First-principles data

## Ga₄TeSeS₂ [P3m1, No. 156]
PBE+D3(BJ) results
remark: doubtful: the gap is so narrow that the bands may be inverted
electron band mass: 0.15 m_e

## ordered W₀.₅Mo₀.₅S₃ [P4mm, No. 99]
PBE results
density of states N(E) averaged over approximately EF ± 0.2 eV: 0.255 states/eV per atom

## TaCd₃ [Pm3̄m, No. 221], biaxial ε∥ = -1%, (001) plane
r2SCAN results
crystallographic density Dx: 11.21 g/cc
mean distance to the closest neighbouring atom: 2.985 angstrom
min. Cd–1NN distance: 2.985 angstrom
maximum first-shell Cd–neighbour separation r_max: 3.015 angstrom
lattice strain perpendicular to the (001) planes: 1.028 %

## Mn₂Fe₄CdPb [R3̄m, No. 166], cell parameters taken from Mn₂Fe₄CdGe
TPSS results
total magnetic moment per atom: 1.54 μB/atom

## ordered Sc₀.₈In₀.₂N [Immm, No. 71], +1.6% equibiaxial strain in (010), other strain components zero
PBE results
strain energy per atom: 7.502 meV/atom
mean biaxial stress (tension positive): 6.618 GPa

## LiNi₂InF₈ [I422, No. 97]
PBE results
largest atomic spin magnetic moment: 1.621 μ_B

## Mn2Al2PbSn [P4mm]
MACE-MPA-0 (machine-learned potential) results
formation enthalpy: 0.01 eV/atom

## anti-K2NiF4-type Sr₄Sb₂O
MACE-MPA-0 (machine-learned potential) results
lowest Γ-point phonon frequency excluding acoustic modes (imaginary reported as negative): 63.96 cm-1

## ZrSiC₂ [P6₃mc, No. 186]
PBE results
formation enthalpy: -0.02 eV/atom

## ordered AlP₀.₆As₀.₄ [R3m, No. 160]
PET-OMat-S (machine-learned potential) results
elastic modulus C44: 38.55 GPa
isotropic Poisson ratio (VRH): 0.258
empirical-model Hv: 6.600 GPa
vL (polycrystal): 6.837 km/s
transverse elastic wave velocity in the polycrystal: 3.907 km/s
Debye temperature ΘD from the average sound velocity: 462.0 K

## cubic BaTiO3 [Pm-3m]
PBEsol results
polycrystalline shear modulus in the Voigt-Reuss-Hill approximation: 116.5 GPa
VRH-averaged elastic modulus E: 287.3 GPa
elastic modulus C11: 315.1 GPa
elastic modulus C12: 110.9 GPa
elastic modulus C44: 127.3 GPa
lab value: Young's modulus = 120 GPa (cubic, ceramic, above Tc), C11 = 214 GPa (cubic), C12 = 140 GPa (cubic), C44 = 119 GPa (cubic); BaTiO3 (P4mm): shear modulus = 37 GPa (298 K)

## PbSnSSe [Amm2, No. 38]
LDA results
electron band mass: 0.21 m_e

## ordered GaTe₀.₅Se₀.₅, two-dimensional (2D) nanosheet, under an in-plane biaxial strain of +0.5%
HSE06 results
calculated bandgap: 1.98 eV

## MoFe [Cmme, No. 67], uniaxially strained by -1% along [100]
EAM (force field) results
strain energy per atom: 0.976 meV/atom
uniaxial stress σ (positive in tension): -2.247 GPa

## Ta2N [P-3m1]
r2SCAN results
lowest Γ-point phonon frequency excluding acoustic modes (imaginary reported as negative): 95.41 cm-1

## FeCo₃ [P4/mmm, No. 123]
r2SCAN results
calculated bandgap: 0.00 eV

## LuCuO₂ [R3̄m, No. 166], P = 1.5 GPa
PET-MAD-S 1.6+D3(BJ) (machine-learned potential) results
average volume per atom: 14.1 Å³ per atom

## CoPt [Pm3̄m, No. 221]
PET-OMat-S (machine-learned potential) results
remark: without LO-TO splitting
highest-frequency Γ mode without LO–TO splitting: 187 cm-1

## In₄GaAs₂P₃ [I4̄m2, No. 119]
PBE results
remark: without LO-TO splitting
highest-frequency Γ mode without LO–TO splitting: 315 cm-1

## KI [P63/mmc]
PBE+D3(BJ) results
remark: without LO-TO splitting
highest-frequency Γ mode without LO–TO splitting: 145 cm-1
lab value: KI (Fm-3m): highest zone-centre phonon = 101 cm⁻¹ (film, far-infrared transmission)

## wurtzite GaN [P63mc], +2% biaxial strain in the (0001) plane
GFN1-xTB (tight binding) results
average volume per atom: 13.4 Å³ per atom
lab value: unstrained GaN (P63mc): volume = 11.52 Å³/atom (diffraction)

## LuGa₂AlO₆ [R3, No. 146]
PBE results
formation enthalpy: -2.54 eV/atom

## silicon pyrophosphate [P6₃/m, No. 176], biaxial ε∥ = -1%, (0001) plane
PBEsol results
calculated lowest direct band-gap energy E_dir: 6.068 eV

## SiBr4 [P21/c]
r²SCAN+D3(BJ) results
reciprocal of the direction-averaged inverse hole effective mass: 2.518 m_e